First-principles data

| Crystal | Symmetry | System | Method | Remark | Result | expt. |
|---|---|---|---|---|---|---|
| VTi$_3$Zr$_2$O$_2$ | Imm2, No. 44 | - | PET-OMat-S (machine-learned potential) | - | bulk elastic modulus 132 GPa | - |
| RhIrBaB$_2$ | F222, No. 22 | - | r2SCAN | - | average DOS within approximately ±0.4 eV of the Fermi level 0.249 states/eV per atom | - |
| hexagonal niobium diboride | - | - | BLYP | without LO-TO splitting | highest optical phonon frequency at Γ 729 1/cm | - |
| Pb$_2$AlNaO$_6$ | R3, No. 146 | - | HSE06 | - | atomic volume 12 Å3/atom | - |
| Lu2Si2O7 | C2/m | at 8 GPa | r2SCAN+rVV10 | - | calculated band gap E$_g$ 5.3 eV | Lu2Si2O7 (C2/m) at ambient pressure: optical gap = 7.15 eV (10 K, exciton peak in synchrotron VUV luminescence excitation) |
| ZrTi2B6 | R-3m | on the lattice of Ti2GaB6 | r2SCAN | without LO-TO splitting | highest optical phonon frequency at Γ 970 1/cm | - |
| Ca$_2$BaI$_5$Br | Cm, No. 8 | - | PBEsol | - | isotropic shear modulus μ (Hill approximation) 5.71 GPa; Young's modulus (Voigt–Reuss–Hill average) 15.19 GPa; ω$_{max}$(Γ) of the simulation cell 194.8 1/cm; energy of mixing ΔE$_{mix}$ (reference states: BaCa$_2$Br$_6$ and BaCa$_2$I$_6$, both in space group P$\bar{3}$1m) 0.767 meV atom⁻¹; ν$_{VRH}$ 0.332; longitudinal sound velocity v$_l$ (polycrystalline) 2.360 km s⁻¹ | - |
| YKFr$_2$I$_6$ | Fm$\bar{3}$m, No. 225 | - | PBEsol | doubtful | electron band mass 1.02 m0 | - |